Calculations on ordered Cd$_{0.2}$Mg$_{0.8}$S$_{0.2}$Se$_{0.8}$ [Imm2] with DFT-PBEsol yield a formation energy from the elements of -1.11 eV per atom. With HSE06@PBE, we obtain for AlBP$_2$ [Pmm2] a calculated energy band gap of 1.05 eV. As measured, BN (hexagonal (layered), P63/mmc) has a smallest direct gap of 6.42 eV (film, 300 K, photocurrent excitation spectroscopy). With LDA (VWN), we obtain for h-BN (biaxial ε$_∥$ = +2.4%, (0001) plane) a calculated smallest valence-to-conduction band gap at the same k-point of 3.214 eV. With PET-OMAD-S (machine-learned potential), we obtain for ordered ZnS$_{0.2}$Se$_{0.6}$Te$_{0.2}$ [Imm2] a bulk modulus of 62 GPa. With PET-OMat-S (machine-learned potential), we obtain for MnCoNi$_6$ [P4/mmm] a formation energy from the elements of -0.05 eV per atom. With SevenNet-l3i5 (machine-learned potential), we obtain for Cd$_4$TeO$_7$ [F$\bar{4}$3m] a lowest Γ-point phonon frequency excluding acoustic modes (imaginary reported as negative) of -30.23 cm^-1. Experiment gives unstrained Ti0.5Zr0.5O2 (alloy, Pbcn) a band gap of 3.65 eV (diffuse reflectance at room temperature). With DFT-r2SCAN, we obtain for ordered Ti$_{0.5}$Zr$_{0.5}$O$_2$ [Cmmm] (in the TiGeO$_4$ lattice) a calculated energy band gap of 2.87 eV. With PBE+U, we obtain for CsGdGeSe4 [P212121] a net magnetic moment μ of 1.00 μ_B/atom. Experiment gives Li3Sb (Fm-3m) a smallest direct gap of 3.1 eV (film, optical). With B3LYP, we obtain for beta-Li$_3$Sb (biaxial ε$_∥$ = +1.2%, (111) plane) a calculated smallest valence-to-conduction band gap at the same k-point of 3.265 eV. Measurements on unstrained ZnS (10-layer polytype, P63mc) find a = 3.824, c = 31.2 Å (diffraction). Measurements on unstrained ZnS (phase not stated) find a density of 4.079 g/cm³ (300 K). With DFT-r2SCAN, we obtain for 10H-ZnS (biaxial ε$_∥$ = +0.8%, (0001) plane) an a-axis lattice constant of 3.839 Å, a c of 30.98 Å, a ρ of 4.091 g/cm^3, an average nearest-neighbor distance of 2.337 Å, a minimum first-shell distance around S of 2.335 Å and a maximum first-shell bond length around sulfur of 2.345 Å. With DFT-PBEsol, we obtain for ordered Sn$_{0.25}$Si$_{0.75}$O$_2$ [P2/m] (biaxial ε$_∥$ = -1.6%, (001) plane) a hole eff. mass (directional harmonic avg.) of 1.422 m₀, a strain-induced change in total energy of 6.369 meV atom⁻¹ and an average in-plane stress (σ$_{xx}$ + σ$_{yy}$)/2 (tensile > 0) of -6.896 GPa. With DFT-PBE, we obtain for B2 AgGd an avg. Fermi velocity v$_F$ of 4.463 10⁵ m/s and a maximum spin magnetic moment on a single atom of 7.477 Bohr magnetons.